Calculated properties

high-temperature clinoenstatite (magnesium metasilicate) (C2/c), -1.5% biaxial strain parallel to (001) | DFT (PBE) | volume: 10.9 Å³/atom [measured: unstrained MgSiO3 (Pbca): volume = 10.39 Å³/atom (diffraction)]
monoclinic ordered MoS0.5SeTe0.5 (Cm) | PBE+D3(BJ) | calculated band gap: 0.58 eV
In2Ga2AlSb5 (C222) | DFT (PBEsol) (remark: doubtful: it relaxed to a cell whose proportions differ from the given one's by over 8%) | formation energy: -0.08 eV/atom
tetragonal FePt2Ni (P4/mmm) | DFT (PBEsol) | magnetic moment: 1.16 μB/atom
Rb2PdC2 (P-3m1) | r2SCAN meta-GGA | elastic constant C33: 232.7 GPa | elastic constant C44: 5.00 GPa | Poisson's ratio (Hill average): 0.318
trigonal YScAl2O6 (P-3m1) | mBJ | calculated band gap: 5.42 eV
monoclinic Ta2Cr2CN3 (C2/m) | MACE-MPA-0 (machine-learned potential) | bulk modulus: 195 GPa
tetragonal ordered Mg0.5Cd0.5Te (P-4m2), [001] axis strained uniaxially by -0.8% | PBE+D3 | calculated smallest direct gap: 1.382 eV